Simulation summary

Formula; Space group; Case; Functional; Result; expt.
NiInCr4Se8; F-43m; -; r2SCAN; "shear modulus 32 GPa; Young's modulus 84 GPa"; -
tetragonal niobium tetratelluride; P4/ncc; -; r²SCAN+rVV10; volume 29.7 Å³ per atom; NbTe4 (P4/mcc): volume 27.67 Å³/atom (diffraction)
orthorhombic Sc4CO; Imma; -; r2SCAN; "density 3.52 g/cm³; energy above competing phases 48 meV/atom; cohesive energy 5.81 eV/atom; states at Fermi level 0.68 per eV per atom"; -
tetragonal magnesium mercury zinc sulfide MgHgZn2S4; I-42m; (102) surface plane; r²SCAN+rVV10; surface energy 0.60 J/m²; -